Simulation summary

formula & case & functional & lattice parameter a [Å] & unit cell dimension b [Å] & unit-cell parameter c [Å] & ρ [g cm⁻³] & ⟨d$_{NN}$⟩ [Å] & shortest center-to-vertex distance in the O coordination polyhedron [Å] & measured \\
\hline
m-ZrO$_2$ & under biaxial strain of -2% in the (001) plane & DFT (PBEsol) & 5.026 & 5.108 & 5.400 & 5.977 & 2.052 & 2.014 & ZrO2 (P21/c): a = 5.151, b = 5.212, c = 5.317 Å (high-resolution neutron powder diffraction, on the paper's own axes); unstrained ZrO2 (baddeleyite, P21/c): density = 5.89 g/cm³ (specific gravity) \\